DFT results

At the r²SCAN level, chalcopyrite CuBS₂ (biaxial ε∥ = +1.5%, (100) plane) (remark: without LO-TO splitting) shows a highest-frequency Γ mode without LO–TO splitting of 640 cm^-1.

According to HSE, Ni₂LaZnAs₂ (P3̄m1) (remark: without LO-TO splitting) has a highest-frequency Γ mode without LO–TO splitting of 207 cm^-1.

At the Stillinger-Weber (force field) level, ordered CdS₀.₂₅Se₀.₂₅Te₀.₅ (P3m1) (remark: without LO-TO splitting) shows a highest-frequency Γ mode without LO–TO splitting of 342 cm^-1.

According to r²SCAN, CuHfGe (P6₃/mmc) (remark: without LO-TO splitting) has a highest-frequency Γ mode without LO–TO splitting of 280 cm^-1.

At the GGA-PBEsol level, KTlS (P3m1) (remark: without LO-TO splitting) shows a highest-frequency Γ mode without LO–TO splitting of 215 cm^-1.

At the PET-OMAD-S (machine-learned potential) level, InGa3Al2As6 (Pmm2) (remark: without LO-TO splitting) shows a highest-frequency Γ mode without LO–TO splitting of 357 cm^-1.

According to GFN1-xTB (tight binding), WZ InAs ([112̄0] axis strained uniaxially by -1%) (remark: without LO-TO splitting) has a highest-frequency Γ mode without LO–TO splitting of 234 cm^-1. Experiment gives InAs (P63mc) a highest zone-centre phonon of 217.2 cm⁻¹ (nanostructure, 78 K, Raman scattering).

According to HSE, InSn (P4/mmm) (+2% uniaxial strain along [100], other dimensions held) (remark: without LO-TO splitting) has a highest-frequency Γ mode without LO–TO splitting of 75 cm^-1.

According to MACE-MPA-0 (machine-learned potential), BiCaKI₆ (P312) (remark: without LO-TO splitting) has a highest-frequency Γ mode without LO–TO splitting of 166 cm^-1.

According to GGA-PBEsol, Al₂ZnCuY (I4mm) (remark: without LO-TO splitting) has a highest-frequency Γ mode without LO–TO splitting of 320 cm^-1.

At the PET-OMat-S (machine-learned potential) level, Sc6As2PSe3 (C2/m) (+2.4% uniaxial strain along [100], other dimensions held) (remark: without LO-TO splitting) shows a highest-frequency Γ mode without LO–TO splitting of 289 cm^-1.

According to HISS, Mo₂Ti₃ (R3̄m) (biaxial ε∥ = -1%, (0001) plane) (remark: without LO-TO splitting) has a highest-frequency Γ mode without LO–TO splitting of 273 cm^-1.

According to r²SCAN, Ga₂Ni₃Mn (P3̄m1) (biaxial ε∥ = +1.5%, (0001) plane) (remark: without LO-TO splitting) has a highest-frequency Γ mode without LO–TO splitting of 268 cm^-1.

According to r2SCAN+D3(BJ)-ATM, Y₂MgF₈ (C2/m) (uniaxial ε_[010] = +3%, ε⊥ = 0) (remark: without LO-TO splitting) has a highest-frequency Γ mode without LO–TO splitting of 619 cm^-1.

At the r2SCAN+D3(BJ) level, LaIrH6 (R-3m) (+1.2% biaxial strain in the (11-20) plane) (remark: without LO-TO splitting) shows a highest-frequency Γ mode without LO–TO splitting of 2158 cm^-1.

At the PET-OMat-S (machine-learned potential) level, SnNi₅ (C2/m) (remark: without LO-TO splitting) shows a highest-frequency Γ mode without LO–TO splitting of 278 cm^-1.